MgPtF6 [R-3], CB electrons
functional: r2SCAN+SOC
remark: The electrons are so heavy that they may hop rather than move in bands, which the calculation assumes
thermoelectric power at 600 K and a carrier density of 1e+18 cm⁻³: -838 μV K⁻¹
thermoelectric power at 600 K and a carrier density of 1e+19 cm⁻³: -640 μV K⁻¹
thermoelectric power at 600 K and a carrier density of 1e+20 cm⁻³: -441 μV K⁻¹
thermoelectric power at 600 K and a carrier density of 1e+21 cm⁻³: -243 μV K⁻¹

Ti5Ge3C [P63/mcm]
functional: DFT (r2SCAN)
unscreened plasma frequency: 2.7 eV
⟨v_F²⟩^(1/2): 0.26 ×10⁶ m/s
logarithmic moment ω_ln of the Eliashberg function: 20 meV
root-mean-square phonon energy ħω_2 weighted by electron–phonon coupling: 27 meV
λ⟨(ħω)²⟩: 330 meV²
energy below which phonons contribute 50% of the EPC constant λ: 20 meV

CaCl2-type PtO2
functional: r2SCAN+SOC
remark: The undoped crystal's own electrons and holes change the coefficient by 10 μV/K or more up to 10¹⁸ per cm³ at 600 K and up to 10²⁰ at 900 K, and the second set's often at heavier doping and lower temperature too. Those values, of which some even have their sign reversed, hang on the gap, and on giving electrons and holes the same relaxation time. r2SCAN usually makes a gap too narrow. HSE06 gives these bands a gap of 2.04 eV
intrinsic a-axis conductivity normalised by the relaxation time τ at 600 K: 0.011 ×10¹⁸ per Ω m s
intrinsic a-axis conductivity normalised by the relaxation time τ at 900 K: 0.29 ×10¹⁸ per Ω m s
ratio of b-axis electrical conductivity to relaxation time at 600 K without doping: 0.011 ×10¹⁸ per Ω m s
ratio of b-axis electrical conductivity to relaxation time at 900 K without doping: 0.27 ×10¹⁸ per Ω m s
intrinsic electrical conductivity in the c direction divided by the relaxation time at 600 K: 0.0074 ×10¹⁸ per Ω m s
intrinsic electrical conductivity in the c direction divided by the relaxation time at 900 K: 0.21 ×10¹⁸ per Ω m s

antifluorite Ir2P
functional: DFT (r2SCAN)
volume per atom: 14.2 Å³/atom
expt.: volume 14.19 Å³/atom (diffraction)

ordered In0.75Ga0.25N [Cm]
functional: DFT (r2SCAN)
band gap energy E_g at T = 300 K (r2SCAN): 0.18 eV

α-BaZrF6, CB electrons
functional: HSE06+SOC
remark: The electrons are so heavy that they may hop rather than move in bands, which the calculation assumes
thermoelectric power at 600 K and a carrier density of 1e+18 cm⁻³: -782 μV K⁻¹
thermoelectric power at 600 K and a carrier density of 1e+19 cm⁻³: -584 μV K⁻¹
thermoelectric power at 600 K and a carrier density of 1e+20 cm⁻³: -386 μV K⁻¹
thermoelectric power at 600 K and a carrier density of 1e+21 cm⁻³: -192 μV K⁻¹

Pd3In [Pm-3m]
functional: DFT (r2SCAN)
average Pd vibrational frequency ω_av: 127 1/cm
average In vibrational frequency ω_av: 123 1/cm

Cu2BeSnS4 [I-42m]
functional: DFT (r2SCAN)
optical dielectric constant: 8.93
lattice contribution to the permittivity ε_latt: 2.45
refractive index (RI): 2.99
linear birefringence: 0.030
sub-bandgap reflectance: 0.249
electronic polarizability: 25.4 Å³ per formula unit